Task: estimate the DFT (PBE) result for Al9Co2Eu (space group P6/mmm, #191) (uniaxial strain ε = +1.5% along [1-100]).
Answer: mean transverse strain -0.388 %

Task: estimate the DFT (PBE) result for ScInN2 (space group Cm).
Answer: shortest distance from N to its first shell of neighbours 2.105 Å and longest distance from N to its first shell of neighbours 2.205 Å

As measured, RbCl (Fm-3m) has a highest zone-centre phonon of 118 cm⁻¹ (film, far-infrared transmission).
Q: What does WC give for rubidium chloride (RbCl) (space group P63/mmc, #194) (remark: without LO-TO splitting)?
A: The top optical phonon is 126 cm⁻¹.

Task: estimate the PBE+D3 result for SSe3Zn4 (space group Cm, #8).
Answer: calculated band gap 1.51 eV

Task: estimate the SevenNet-l3i5 (machine-learned potential) result for AuCu3O2 (space group R-3m, #166).
Answer: volume 14.0 Å³ per atom

Task: estimate the PET-OMat-S (machine-learned potential) result for Cu3Rh (space group Cmme, #67).
Answer: volume 12.7 Å³ per atom

As measured, BiCuS2 (emplectite, Pnma) has a density of 6.38 g/cm³ (298 K).
Q: What does DFT (PBEsol) give for BiCuS2 (space group Amm2, #38)?
A: The density is 7.143 g/cm³, the mean distance to the nearest neighbour is 2.486 Å, the lattice constant a is 3.568 Å, the lattice constant b is 3.588 Å, the lattice constant c is 12.23 Å and the mean distance from the Bi site to its 8 nearest neighbours is 2.904 Å.

Q: What does PBE+D3(BJ) give for AsBi5Se4Te5 (space group P3m1, #156)?
A: The energy of formation is -0.24 eV per atom.

Q: What does CHGNet 0.3.0 (machine-learned potential) give for MnOSrTe (space group Cmcm, #63) (remark: doubtful: it relaxed to a cell whose proportions differ from the given one's by over 8%)?
A: The lowest optical phonon at the zone centre (negative if imaginary) is -37.71 cm⁻¹.

In experiments on Lu2O3 (Ia-3), the density is 9.41 g/cm³.
Task: estimate the DFT (PBEsol) result for Lu2O3 (space group Ia-3).
Answer: density 9.632 g/cm³ and mean distance to the nearest neighbour 2.188 Å

Task: estimate the EAM (force field) result for CuNi (space group R-3m, #166).
Answer: volume 11.4 Å³ per atom

In experiments on Ag2PdO2 (Immm) at ambient pressure, the volume is 13.56 Å³/atom (diffraction).
Task: estimate the r2SCAN meta-GGA result for Ag2PdO2 (space group Immm) (at 8 GPa).
Answer: volume 12.8 Å³ per atom

Experiment gives unstrained RbNiCl3 (P63/mmc) a volume of 24.74 Å³/atom (diffraction).
Task: estimate the DFT (PBE) result for hexagonal perovskite rubidium nickel trichloride (uniaxial strain ε = -1% along [0001]).
Answer: volume 25.9 Å³ per atom

Q: What does DFT (PBEsol) give for Al2As6B3Ga (space group P3m1, #156) (remark: without LO-TO splitting)?
A: The top optical phonon is 638 cm⁻¹.

Task: estimate the SevenNet-0 (machine-learned potential) result for Al2AsSb (space group R3m, #160) (under biaxial strain of +2.4% in the (10-10) plane, other dimensions fixed).
Answer: lowest optical phonon at the zone centre (negative if imaginary) 65.50 cm⁻¹

Task: estimate the DFT (PBEsol) result for O5SnW (space group Pm, #6) (uniaxial strain ε = +2.4% along [001]).
Answer: calculated band gap 0.22 eV

Task: estimate the DFT (PBEsol) result for AuNiPdZn (space group P4222, #93).
Answer: density 12.93 g/cm³, mean distance to the nearest neighbour 2.594 Å, lattice constant a 6.171 Å and lattice constant c 5.766 Å

Task: estimate the DFT (PBEsol) result for TiV2 (space group Fd-3m) (-1.5% uniaxial strain along [111]).
Answer: density of states within about 0.2 eV of the Fermi level 2.548 states/eV per atom, energy relative to the unstrained cell -0.298 meV/atom and uniaxial stress, positive in tension 0.265 GPa

Q: What does SevenNet-0 (machine-learned potential) give for BrNi2P (space group P-6m2, #187) (remark: without LO-TO splitting)?
A: The top optical phonon is 333 cm⁻¹.

Q: What does Stillinger-Weber (force field) give for Cd2SSe (space group Pmc21, #26)?
A: The volume is 26.2 Å³ per atom.

Q: What does r2SCAN+D3(BJ) give for MoS2Se2Ta (space group P3m1, #156)?
A: The density is 6.918 g/cm³, the mean distance to the nearest neighbour is 2.488 Å, the lattice constant a is 3.312 Å, the lattice constant c is 25.22 Å and the mean distance from the Mo site to its 6 nearest neighbours is 2.459 Å.

Q: What does PBE+U give for FeO9Sr3Ta2 (space group C2, #5)?
A: The largest spin moment on one atom is 3.740 μB.

Q: What does r2SCAN+rVV10 give for Mo3Te8W (space group Imm2, #44) (+2% (010) biaxial strain)?
A: The lattice constant a is 3.617 Å, the lattice constant b is 28.12 Å, the lattice constant c is 6.266 Å, the density is 7.776 g/cm³, the mean distance to the nearest neighbour is 2.738 Å and the shortest distance from Te to its first shell of neighbours is 2.736 Å.

Task: estimate the LAK result for La3O10Re2 (space group C2/m, #12).
Answer: net moment 0.07 μB per atom